Calculated properties

[GGA-PBE] Mn1 Te2 Zn1 [Cm]: theoretical band gap E_g = 1.01 eV [expt.: Mn1 Te2 Zn1 (alloy, F-43m): optical gap 2.0 eV (UV-vis-NIR absorption edge)]
[PBE+D3(BJ)] Bi2 Br2 O1 S1 [P-4m2]: conduction-band effective mass = 0.24 m₀
[PBE+D3(BJ)] Ag1 I1 O4 [I-42m], (001) biaxial strain, ε_∥ = +2%, ε_⊥ = 0: mean nearest-neighbor separation = 1.923 angstrom, distance from iodine to the closest atom in its first coordination shell = 1.809 angstrom, maximum first-shell I–neighbour separation r_max = 1.809 angstrom
[GGA-PBEsol] CuAu-ordered Ga2AsP, +3% biaxial strain parallel to (001): cell volume per atom = 22.4 Å^3/atom
[WC] VSe [R-3m]: largest atomic spin magnetic moment = 2.279 μB
[rSCAN] MgSiSb2 [P4/mmm] (remark: doubtful): mean Fermi velocity ⟨v_F⟩ = 8.953 10⁵ m/s
[PET-MAD-S 1.6 (machine-learned potential)] fluorite-type cobalt disilicide [Fm-3m], (110) biaxial strain, ε_∥ = -2.25%, ε_⊥ = 0: strain-induced change in total energy = 16.11 meV atom⁻¹, average in-plane stress (tensile positive) = -9.873 GPa
[HSE06@PBE] S1 Se1 Te2 W2 [P3m1], -3% biaxial strain parallel to (0001): theoretical minimum direct energy gap = 1.816 eV